DFT results

- hexagonal BN, biaxial ε∥ = +0.75%, (0001) plane: DFT (LDA) volume 8.8 Å³/atom [observed: unstrained BN (P63/mmc): volume 9.04 Å³/atom (diffraction)]
- CoS₆Sr₂W (space group Fm3̄m), under an applied pressure of 4 GPa: PET-OMat-S (machine-learned potential) volume 19.8 Å³/atom
- Ba₂O₆RuZr (space group P4/mmm): DFT (r2SCAN) volume 13.9 Å³/atom
- InNaO (space group P4/mmm): SevenNet-l3i5 (machine-learned potential) volume 16.5 Å³/atom
- cubic AgO₃Ta: AM05 volume 12.4 Å³/atom [observed: AgO3Ta (R3c): volume 12.10 Å³/atom (diffraction)]
- Hf₅Nb₃ (space group Pm): PET-MAD-S 1.6 (machine-learned potential) volume 20.7 Å³/atom
- Al₂Ga₂GeO₈ (space group C2/m): DFT (r2SCAN) volume 10.5 Å³/atom
- GaIn₂O₆Sc (space group P6̄m2), under an applied pressure of 8 GPa: DFT-PBE volume 12.1 Å³/atom
- ZrMnGa2 (space group Cmmm): PET-OMat-S (machine-learned potential) volume 16.8 Å³/atom
- HfN₃Zr₂ (space group P2₁/m): MACE-MPA-0 (machine-learned potential) volume 12.0 Å³/atom
- WMoAl10 (space group P312): EAM (force field) volume 17.0 Å³/atom
- Al2B2N3As (space group P3m1): PET-OMat-S (machine-learned potential) volume 10.4 Å³/atom
- AlAs₅Ga₄ (space group I4̄), biaxial ε∥ = -0.8%, (001) plane: DFT-PBEsol volume 22.8 Å³/atom
- LiNbS₃ (space group C2/m): DFT-PBEsol volume 18.9 Å³/atom
- GaInN₄Sc₂ (space group P3m1), ordered, space group P3m1, 40% unlike pairs: DFT-PBEsol volume 13.7 Å³/atom
- Fe (space group Fm3̄m): PET-MAD-S 1.6 (machine-learned potential) volume 9.8 Å³/atom [observed: Fe (Im-3m): volume 11.78 Å³/atom (298 K, diffraction)]